Calculated properties

LiPbLaSe3 in Imm2
functional: r2SCAN+rVV10
formation energy: -1.52 eV/atom

Cs2ZrO3 in Cmcm
functional: r2SCAN+rVV10
lowest optical vibration at Γ: 50 cm⁻¹
highest vibration at Γ, with the longitudinal shift: 731 cm⁻¹

BeIr3YSi in #187
functional: r2SCAN meta-GGA
density: 12.72 g/cm³
energy above competing phases: 27 meV/atom
cohesive energy: 6.57 eV/atom
states at Fermi level: 0.40 per eV per atom

TlScLa6 in #225
functional: isotropic Eliashberg theory in PBEsol
superconducting temperature by isotropic Eliashberg theory: 3.7 K

NbScB4 in #191
functional: r2SCAN meta-GGA
phonon-limited resistivity at 300 K along the best direction in r2SCAN: 7.08 μΩ cm
ratio of the highest to the lowest resistivity by direction in r2SCAN: 1.75
phonon-limited resistivity at 77 K by Ziman's formula in r2SCAN: 0.37 μΩ cm
rise of the phonon-limited resistivity with temperature at 300 K in r2SCAN: 0.526 % per K
Drude lifetime of the electrons at 300 K in r2SCAN: 30.2 fs
plasma energy in r2SCAN: 4.43 eV

NdPt6B2 in P6/mmm
functional: r2SCAN+rVV10
formation energy: -0.71 eV/atom

Pd2MgK2 in #129
functional: r2SCAN meta-GGA
least plasma energy over polarisations: 2.97 eV
share of sunlight that a flat surface absorbs: 40 %
plasmonic quality −ε1/ε2 at 633 nm: 0.61
reflectance at 633 nm: 51 %
transmittance of daylight through a film 10 nm thick: 67 %
contrast of the reflectance between polarisations at 633 nm: 27 points

ZrHfN2 in #194
functional: r2SCAN meta-GGA
density: 10.40 g/cm³
energy above competing phases: -42 meV/atom
cohesive energy: 7.38 eV/atom
states at Fermi level: 0.06 per eV per atom

WNb in #74
functional: r2SCAN meta-GGA
resistivity at 300 K of a square wire 8 nm wide in r2SCAN: 14.3 μΩ cm

CaNH in #107
functional: HSE06 hybrid DFT
calculated least direct gap: 3.52 eV

K3SbS4 in #42
functional: r2SCAN+rVV10
formation energy: -1.07 eV/atom

SrI2 in #225
functional: r2SCAN+rVV10
volume: 42.2 Å³/atom
experimental value: SrI2 (Pbca): volume 41.45 Å³/atom (diffraction)